First-principles data

rMS-RPBEl gives hcp Co an average DOS within approximately ±0.2 eV of the Fermi level of 0.833 states/eV per atom, a degree of spin polarisation around E<sub>F</sub> of -66.02 % and a highest spin magnetic moment among all atomic sites of 1.718 Bohr magnetons. In experiments on Co (P63/mmc), the ordered moment is 1.72 μB (for Co, 0 K, neutron diffraction). PET-OMAD-S (machine-learned potential) predicts that BaPt2As2 [I4/mmm] has a min. optical phonon freq. at Γ (imag. as negative) of 80.73 cm^-1. MS0 gives tetragonal IrPt<sub>2</sub> [I4/mmm, No. 139] an atomic volume of 14.4 A^3/atom. PET-OMat-S (machine-learned potential) predicts that trigonal AlAsO<sub>4</sub> [P3<sub>1</sub>21, No. 152] (remark: without LO-TO splitting) has an ω<sub>max</sub>(Γ) of 988 cm^-1. GGA-PBEsol predicts that trigonal Cd<sub>6</sub>Se<sub>3</sub>TeS<sub>2</sub> [P31m, No. 157] (remark: doubtful) has a total (electronic + ionic) dielectric constant of 10.8. GGA-PBEsol gives orthorhombic La<sub>2</sub>ZrScGe<sub>2</sub> [Immm, No. 71] (remark: without LO-TO splitting) an ω<sub>max</sub>(Γ) of 239 cm^-1. PET-MAD-S 1.6+D3(BJ) (machine-learned potential) gives tetragonal Fr<sub>3</sub>YF<sub>6</sub> [I4/m, No. 87] an atomic volume of 25.4 A^3/atom. r²SCAN predicts that tetragonal CsBaSb [P4/nmm, No. 129] (remark: without LO-TO splitting) has an ω<sub>max</sub>(Γ) of 108 cm^-1. GGA-PBEsol predicts that rhombohedral OsAlCl<sub>6</sub> [R-3m, No. 166] (remark: not the ground state) has a frequency of the highest optical mode at Γ in the computed cell of 396.0 cm^-1 and a highest spin magnetic moment among all atomic sites of 0.633 Bohr magnetons. TPSSh gives 15R-SiC a calculated energy band gap of 2.57 eV. Experimentally, it has a band gap of 3.0 eV (15R, indirect). GGA-PBEsol gives rhombohedral Ca<sub>2</sub>AuO<sub>2</sub>Br [R-3m, No. 166] a total (electronic + ionic) dielectric constant of 9.3. GGA-PBEsol gives rhombohedral MgO [R3m, No. 160] (remark: without LO-TO splitting) an ω<sub>max</sub>(Γ) of 636 cm^-1. Measurements on MgO (rocksalt, Fm-3m) find a highest zone-centre phonon of 396 cm⁻¹ (single crystal, 300 K, infrared spectroscopic ellipsometry).